Computed values

Experimentally, unstrained Se (gray, hexagonal, P3121) has a density of 4.809 g/cm³. With rev-vdW-DF2, we obtain for orthorhombic elemental selenium (Se) (C222₁) (-1% uniaxial strain along [010]) a lattice constant a of 5.390 Å, a lattice constant b of 8.835 Å, a lattice constant c of 4.744 Å, a density of 4.643 g/cm³, a mean distance to the nearest neighbour of 2.306 Å and a shortest distance from Se to its first shell of neighbours of 2.306 Å.
Calculations on trigonal InGa₅AsSb₅ (P3m1) (+2.4% uniaxial strain along [0001]) with PET-OMat-S (machine-learned potential) yield a volume of 30.4 Å³ per atom.
Calculations on Cs2TeCl4Br2 (I4/mmm) with optB88-vdW yield a lowest optical phonon at the zone centre (negative if imaginary) of 37.74 cm⁻¹.
Calculations on tetragonal gadolinium copper oxide (Gd₂CuO₄) (I4/mmm) (-2.4% uniaxial strain along [100], other dimensions held) with r2SCAN yield a density of states within about 0.2 eV of the Fermi level of 0.095 states/eV per atom, a spin polarisation near the Fermi level of -5.40 % and a largest spin moment on one atom of 6.744 μB.
As measured, Mo0.5W0.5C (alloy, P-6m2) has a bulk modulus of 399.9 GPa (in situ high-pressure XRD). With PBEsol, we obtain for hexagonal MoWC₂ (P6̄m2) a bulk modulus of 391 GPa.
With HSE06, we obtain for C4H7BrINTe2 (Cc) a lattice constant a of 18.59 Å, a lattice constant b of 6.516 Å, a lattice constant c of 13.33 Å, a density of 2.983 g/cm³, a mean distance to the nearest neighbour of 1.471 Å and a β of the conventional cell of 132.9 °.
When ZrSe3 (P21/m) is measured, the volume is 23.74 Å³/atom (diffraction). With rev-vdW-DF2, we obtain for orthorhombic zirconium triselenide (ZrSe₃) (Cmcm) a volume of 24.1 Å³ per atom.
Calculations on trigonal NbMn₈Ni₃ (P3m1) with N12 yield a density of states within about 0.4 eV of the Fermi level of 1.439 states/eV per atom, a spin polarisation near the Fermi level of 1.33 % and a largest spin moment on one atom of 0.563 μB.
With GFN1-xTB (tight binding), we obtain for In2PAs (P3m1) a shear modulus (Hill average) of 19.56 GPa, a Young's modulus (Hill average) of 52.99 GPa, an elastic constant C11 of 88.33 GPa, an elastic constant C12 of 48.90 GPa, an elastic constant C13 of 40.55 GPa and an elastic constant C33 of 109.3 GPa.
Calculations on Rh8Ge (I4/mmm) with PBEsol yield an elastic constant C33 of 389.1 GPa, an elastic constant C44 of 141.1 GPa, a Poisson's ratio (Hill average) of 0.330, a longitudinal speed of sound in a polycrystal of 5.839 km/s, a transverse speed of sound in a polycrystal of 2.940 km/s and an elastic Debye temperature of 411.4 K.
With r2SCAN, we obtain for monoclinic BaAg₂GeS₃Se (P2₁) (-2% biaxial strain in the (100) plane) an energy relative to the unstrained cell of 4.128 meV/atom and a mean in-plane stress, positive in tension of -1.292 GPa.
Calculations on cubic HfPdFeGa (F4̄3m) with SCAN (remark: not the ground state; doubtful: it includes the strain energy of another functional's geometry) yield a formation energy of -0.54 eV per atom.
Calculations on tetragonal dizinc titanate (Zn₂TiO₄) (P4₃22) (+1.5% biaxial strain in the (001) plane, other dimensions held) with PBEsol yield an energy relative to the unstrained cell of 5.135 meV/atom and a mean in-plane stress, positive in tension of 5.336 GPa.
Calculations on Ir2Cu4Al9 (P-3m1) with SevenNet-0 (machine-learned potential) yield a formation energy of -0.46 eV per atom.
Calculations on monoclinic HfZr₂VSe₈ (P2/m) with LDA yield a density of states within about 0.4 eV of the Fermi level of 0.395 states/eV per atom, a spin polarisation near the Fermi level of 52.57 % and a largest spin moment on one atom of 1.133 μB.
With MACE-MPA-0 (machine-learned potential), we obtain for rhombohedral Ti₆CSb (R3̄) (remark: without LO-TO splitting) a highest zone-center phonon frequency of 548 cm⁻¹.
With r2SCAN, we obtain for trigonal PdRu₆Sn₄ (P3m1) a density of states within about 0.4 eV of the Fermi level of 0.696 states/eV per atom, a spin polarisation near the Fermi level of -8.30 % and a largest spin moment on one atom of 1.565 μB.
With r2SCAN, we obtain for monoclinic CoNi₂Cu₃Al₆ (Pm) a volume of 12.2 Å³ per atom.
Calculations on orthorhombic TiWMoCo (Imm2) with PET-OMat-S (machine-learned potential) yield a formation energy of 0.00 eV per atom.
Calculations on Ba2RuCdN (P4/mmm) (on the lattice of Ba2RuZnN) with r2SCAN yield a bulk modulus of 66 GPa.
Calculations on rhombohedral LaNiCu₂ (R3m) with PBEsol yield a density of 7.735 g/cm³, a mean distance to the nearest neighbour of 2.519 Å, a lattice constant a of 4.125 Å, a lattice constant c of 14.19 Å and a mean distance from the La site to its 2 nearest neighbours of 2.816 Å.
With PBEsol, we obtain for Zn2HfZrN4 (P2/m) a mean distance from the Zn site to its 6 nearest neighbours of 2.263 Å.
With HSE12s, we obtain for monoclinic BaEu₂Cu₆Al₃ (C2/m) (+2.4% biaxial strain in the (010) plane) a density of states within about 0.4 eV of the Fermi level of 0.429 states/eV per atom, a spin polarisation near the Fermi level of -5.85 % and a largest spin moment on one atom of 7.015 μB.
Calculations on PSeSN3Cl2 (P-1) (on the lattice of VSeSN3Cl2) with r2SCAN+rVV10 yield a calculated smallest direct gap of 0.549 eV.
Calculations on Ti4RuAl5 (P4/mmm) with PET-OMat-S (machine-learned potential) yield a formation energy of -0.44 eV per atom.
With GW (G₀W₀@r2SCAN), we obtain for monoclinic Zr₄Pt₄SnGeSi₂ (Pm) (+1.2% uniaxial strain along [001]) a calculated band gap of 1.51 eV.
With PBEsol, we obtain for cubic KAcCl₄ (Fd3̄m) (remark: doubtful) a hole mass (harmonic mean over directions) of 4.301 m_e.
With r2SCAN+D3(BJ), we obtain for tetragonal Al₃PAs₂ (I4̄m2) a formation energy of -0.64 eV per atom.
With AM05, we obtain for monoclinic Zr₂Au₄Ag₃ (C2/m) (remark: doubtful: it includes the strain energy of another functional's geometry) a formation energy of -0.33 eV per atom.
With PBEsol, we obtain for monoclinic Cs₂BaCd₂S₄ (C2/m) (remark: doubtful) a hole mass (harmonic mean over directions) of 1.506 m_e.
With PBEsol, we obtain for trigonal RuCo₆Ag₃ (P3m1) a lattice constant a of 2.630 Å, a lattice constant c of 21.18 Å, a density of 10.19 g/cm³, a mean distance to the nearest neighbour of 2.481 Å, a shortest distance from Co to its first shell of neighbours of 2.367 Å and a longest distance from Co to its first shell of neighbours of 2.741 Å.
With r2SCAN, we obtain for rhombohedral Ba₃Te₂O₉ (R3̄m) an elastic constant C33 of 157.1 GPa, an elastic constant C44 of 49.47 GPa, a Poisson's ratio (Hill average) of 0.258, a longitudinal speed of sound in a polycrystal of 5.201 km/s, a transverse speed of sound in a polycrystal of 2.971 km/s and an elastic Debye temperature of 403.3 K.